Formula  Space group  System  observed  Theory  Remark  Result
ordered Mg0.75Zn0.25O  C2/m  neutral vacancy on the oxygen sublattice (site 3 of 4), 32-atom cell  -  PBEsol  -  theoretical largest gap near EF 1.092 eV; theoretical HOMO-LUMO energy gap ΔEHL 1.092 eV
β-magnesium molybdate  C2/m  molybdenum-site zinc (site 2 of 2), 1 in 4  MgMoO4 (C2/m): optical gap 4.97 eV (the energy at which the edge's Urbach tails converge, from 100 to 500 K, by optical absorption, on a single crystal)  DSH  -  theoretical largest gap near EF 4.878 eV; theoretical HOMO-LUMO energy gap ΔEHL 4.878 eV; cell spin magnetic moment 4 μB; largest atomic spin magnetic moment 1.664 μB
InGa5Al2N8  P3m1  -  -  r²SCAN  -  theoretical largest gap near EF 1.601 eV; theoretical HOMO-LUMO energy gap ΔEHL 1.601 eV
In4P2AsSb  P-4m2  antimony-site bismuth, 1 in 4  -  HSEsol  -  theoretical largest gap near EF 0.390 eV; theoretical HOMO-LUMO energy gap ΔEHL 0.390 eV
BaTiO3 (barium titanate)  C2/m  neutral hydrogen interstitial, 30-atom cell  undoped BaTiO3 (tetragonal, P4mm): band gap 3.2 eV (approximate)  HSE06  doubtful: the cell isn't fully relaxed  theoretical largest gap near EF 3.582 eV; theoretical HOMO-LUMO energy gap ΔEHL 1.944 eV; cell spin magnetic moment 1 μB; largest atomic spin magnetic moment 0.661 μB
Fr2NaTlCl6  Fm-3m  chlorine-site bromine, 4.17% Br  -  r²SCAN  doubtful  theoretical largest gap near EF 3.133 eV
Li2HfTeO6  R3  -  band gap 3.98 eV (powder)  GW (G₀W₀@r²SCAN)  -  theoretical largest gap near EF 6.006 eV; theoretical HOMO-LUMO energy gap ΔEHL 6.006 eV
Mg2Si2PAs3  C2  magnesium-site sodium, 1 in 8  -  r²SCAN  -  theoretical largest gap near EF 0.930 eV; theoretical HOMO-LUMO energy gap ΔEHL 0.365 eV
alpha-lead dioxide  Pbcn  lead-site gallium, 1 in 8  undoped PbO2 (β, P42/mnm): optical gap 1.7 eV  HSE06  -  theoretical largest gap near EF 0.554 eV; theoretical HOMO-LUMO energy gap ΔEHL 0.554 eV; cell spin magnetic moment 1 μB; largest atomic spin magnetic moment 0.501 μB
ZrSnS3Se  Pmn2_1  -  -  HSE06+D3(BJ)  -  theoretical largest gap near EF 0.795 eV; theoretical HOMO-LUMO energy gap ΔEHL 0.795 eV
Ca2ZnTeO6  R3  -  -  r²SCAN  -  theoretical largest gap near EF 2.844 eV; theoretical HOMO-LUMO energy gap ΔEHL 2.844 eV
CdI2-type hafnium diselenide  -  -  band gap 1.1 eV  LDA (VWN)  -  theoretical largest gap near EF 0.353 eV; theoretical HOMO-LUMO energy gap ΔEHL 0.353 eV